Computed values

| Compound | Symmetry | Case | Theory | Remark | Result | expt. |
|---|---|---|---|---|---|---|
| beta-NOTa | P2_1/c, monoclinic | +1% (001) biaxial strain | vdW-DF2 | - | strain energy 3.276 meV atom⁻¹; half-trace of the in-plane stress tensor (compression negative) 4.582 GPa | - |
| 1T-Se2Sn | - | under uniaxial strain of +1% in the [0001] direction | r2SCAN+D3(BJ) | without LO-TO splitting | highest Γ-point phonon frequency 252 cm⁻¹ | - |
| trigonal BaSi2 | P-3m1 | +1.5% biaxial strain in the (0001) plane | DFT-PBEsol | - | average DOS within approximately ±0.2 eV of the Fermi level 0.412 states/eV per atom; average v_F 5.786 10⁵ m/s; direction-averaged Drude plasma frequency 4.218 eV; ω_p (basal plane) 4.583 eV; intraband plasma frequency ω_p (E ∥ c) 3.372 eV; direction-averaged ρλ 19.04 10⁻¹⁶ Ω m² | - |
| Tl2SnSTe2 | P3m1 | - | DFT-HSE06 | without LO-TO splitting | highest Γ-point phonon frequency 171 cm⁻¹ | - |
| famatinite-type AsCu3Se4 | - | +1.6% [001] uniaxial strain, lateral dimensions fixed | OFR2 | - | calculated band gap 0.00 eV | unstrained AsCu3Se4 (I-42m): band gap 0.88 eV (298 K) |
| AlN | F-43m | +1.5% uniaxial strain along [001] | PET-MAD-S 1.6 (machine-learned potential) | - | cell volume per atom 10.5 A^3/atom | unstrained AlN (P63mc): volume 10.43 Å³/atom (diffraction) |
| AlAsIn3Sb3 | Pmm2, orthorhombic | - | MACE-MPA-0 (machine-learned potential) | - | bulk modulus B_0 44 GPa | - |
| MgNa2STe2Zn | Cm, monoclinic | - | DFT-PBEsol | - | Θ_D (elastic) 178.7 K | - |